Simulation summary

HfTaVN3 (P3m1); PET-OMat-S (machine-learned potential); shear modulus (VRH average): 108.4 GPa; VRH Young's modulus: 285.3 GPa; C11: 384.1 GPa; C12: 163.9 GPa; C13: 218.8 GPa; C33: 356.0 GPa
antiperovskite Cr3PtN, under biaxial strain of +2.4% in the (111) plane; GGA-PBEsol; DOS within ~0.2 eV of EF: 1.353 states/eV per atom; degree of spin polarisation around EF: 5.43 %; maximum spin magnetic moment on a single atom: 0.431 μB; ΔE vs. the undeformed cell: 19.55 meV per atom; half-trace of the in-plane stress tensor (compression negative): 11.61 GPa
MoP (P-6m2), +3.6% biaxial strain in the (0001) plane; r²SCAN; cell volume per atom: 15.2 Å³ per atom; vs expt.: unstrained MoP (P-6m2): volume 14.35 Å³/atom (diffraction)
lanthanum scandate (P3m1); GGA-PBE; average electron effective mass: 1.04 m₀
zinc-blende GaBi (F-43m); DFT-LDA; calculated energy band gap: 0.00 eV
SnPtS4 (P3m1); MACE-MPA-0+D3(BJ) (machine-learned potential); cell volume per atom: 20.6 Å³ per atom
BiI (Pm-3m); LDA (VWN) (remark: doubtful: it includes the strain energy of another functional's geometry); total-energy difference E − E_C2/m: 451.1 meV per atom
barium zincate (P3121), under biaxial strain of +0.75% in the (0001) plane; GGA-PBE; calculated energy band gap: 2.25 eV
Al (Fm-3m); GGA-PBE; cell volume per atom: 16.5 Å³ per atom; vs expt.: volume 16.60 Å³/atom (diffraction)
Ga6InAlN8 (P-42m); GGA-PBEsol; cell volume per atom: 11.7 Å³ per atom
YSc2N3 (P-3m1), +2% uniaxial strain along [0001]; PW91; ΔE vs. the undeformed cell: 5.412 meV per atom; uniaxial stress σ (positive in tension): 6.932 GPa
Ca2Co2SiO7 (P-421m); PBE+U; magnetic moment per atom: 0.00 Bohr magnetons per atom
TiO2 (P42/nmc); GW (G0W0@LDA); calculated energy band gap: 3.86 eV; vs expt.: TiO2 (anatase, I41/amd): band gap 3.3 eV (approximate value)
yttrium tantalate (P-4m2); RPBE (remark: doubtful: it includes the strain energy of another functional's geometry); E_f: -2.79 eV atom⁻¹; vs expt.: YTaO4 (M' monoclinic, P2/c): formation enthalpy -2067 kJ/mol (powder, 298 K, oxide melt solution calorimetry with literature oxide enthalpies)
Eu2PtAu (Fm-3m), under biaxial strain of -1.2% in the (001) plane; GGA-PBEsol; magnetic moment per atom: 3.45 Bohr magnetons per atom
B2 TiCo (Pm-3m); r²SCAN; cell volume per atom: 13.3 Å³ per atom